At the r2SCAN meta-GGA level, La₃AsTe₃ in P2₁3, no. 198 shows a magnetic moment of 0.00 μB/atom.

At the r2SCAN+rVV10 level, WTe in P63/m shows a bulk elastic modulus of 32 GPa.

According to r2SCAN meta-GGA, NiZnSi in P4/nmm, no. 129 has a formation energy per atom of -0.23 eV per atom.

According to r2SCAN+rVV10, BaInAsTe in P2₁/c, no. 14 has a formation energy per atom of -1.02 eV per atom.

According to the study of adsorption in BEEF-vdW (on RPBE's structures), the WNiP₂ (101̄4) surface in P6₃/mmc, no. 194 (slab: large) has a BEEF-vdW ensemble uncertainty in the C adsorption energy of 0.17 eV, a BEEF-vdW ensemble uncertainty in the O adsorption energy of 0.11 eV and a spread of the difference between the C* and O* binding energies across the BEEF-vdW ensemble of 0.20 eV.

At the HSE06 hybrid DFT level, Ta₂O₅ in P4/nmm, no. 129 shows a magnetic moment of 0.00 μB/atom.

At the r2SCAN+rVV10 level, ordered Cd₀.₅Zn₀.₅SnN₂ in Pc, no. 7 shows a mean atomic volume of 14.4 Å^3/atom.

According to r2SCAN meta-GGA, the (112) surface of Cr2B in Fddd has a surface energy σ of 3.26 J/m^2.

According to r2SCAN meta-GGA, PtBe in R-3m has a magnetic moment of 0.00 μB/atom.

At the r2SCAN+rVV10 level, the SnO₂ (112) surface in Pbcn, no. 60 shows a surface energy σ of 1.74 J/m^2.

At the r2SCAN meta-GGA level, Ba₂CaO₂I₂ in I4/mmm, no. 139 shows a calculated bandgap energy of 3.67 eV.

According to r2SCANh, Lu₁₁AgTa₄O₂₈ in C2, no. 5 has a formation energy per atom of -3.44 eV per atom.

According to r2SCAN+U, AgMo₂O₇ in P1̄, no. 2 has a formation energy per atom of -1.53 eV per atom.

According to r2SCAN meta-GGA, the (113) surface of CaPd6Ag in P4/mmm has a surface energy σ of 1.26 J/m^2.

At the r2SCAN meta-GGA level, TlGa5(OH)6F12 in P-1 shows a volumetric mass density of 4.83 g/cm³, a decomposition energy ΔEd (compound minus competing phases) of 33 meV atom⁻¹ and a cohesive energy of 4.02 eV per atom.

At the r2SCAN+rVV10 level, Sn₃O₂I₂ in Pnma, no. 62 shows a volumetric mass density of 5.66 g/cm³, a decomposition energy ΔEd (compound minus competing phases) of 50 meV atom⁻¹ and a cohesive energy of 3.73 eV per atom.

According to r2SCAN meta-GGA, the (001) surface of Ti2Ta2Ni11Te in I-4m2 (no spin) has a surface energy σ of 0.07 J/m^2.

According to r2SCAN meta-GGA, the RbGaSe₂ (110) surface in I4/mcm, no. 140 has a valence band maximum below the vacuum level of 3.31 eV.

According to r2SCAN+rVV10, Hg2ScIn3Sn2S12 in Imm2 has a formation energy per atom of -0.76 eV per atom.

According to the study of adsorption in HSE06+D4 (starting from r2SCAN's structures), the kotoite-type Cd₃(BO₃)₂ (101) surface has a ΔE_ads(H₂O) at the HSE06-D4 level of -0.86 eV.

According to r2SCAN+rVV10, the ordered IrTe₁.₅Se₁.₅ (110) surface in Pmn2₁, no. 31 has a surface energy σ of 0.83 J/m^2.

At the r2SCAN meta-GGA level, FeCo₂Be in Fm3̄m, no. 225 shows a modulus of elasticity in shear of 90 GPa and an elastic modulus (E) of 235 GPa.

According to r2SCAN meta-GGA, the BaLa₃Sb₃ (101̄0) surface in R3c, no. 161 has a surface energy σ of 0.69 J/m^2.

According to DFT (PBEsol), CsCl-type RbBr has a calculated bandgap energy of 4.04 eV. In experiments on RbBr (Fm-3m), the optical gap is 6.6 eV (lowest absorption peak).

At the DFT (PBEsol) level, the HfPd₂Ag₂ (010) surface in Cmmm, no. 65 shows a surface energy σ of 1.18 J/m^2.

According to r2SCAN meta-GGA, the RePt₄ (301) surface in I4/m, no. 87 has an E_vac − EF of 5.08 eV.

According to r2SCAN meta-GGA, the KSiON (001) surface in P2₁2₁2₁, no. 19 has a surface energy σ of 1.09 J/m^2.

According to r2SCAN meta-GGA, Sr5Y2Pd17 in Cmm2 has a bulk elastic modulus of 96 GPa.

At the DFT (PBEsol) level, Ba₂La₃AsSe₂S₂ in I4/mmm, no. 139 shows a mean atomic volume of 28.9 Å^3/atom.

At the r2SCAN meta-GGA level, ScZrAgGa in F4̄3m, no. 216 shows a mean atomic volume of 19.5 Å^3/atom.

At the r2SCAN+rVV10 level, Cu₂ReCl₆ in P2₁/c, no. 14 shows a modulus of elasticity in shear of 12 GPa and an elastic modulus (E) of 30 GPa.

According to r2SCAN meta-GGA, Dy2Pt6Ga in C2/m has a mean atomic volume of 18.0 Å^3/atom.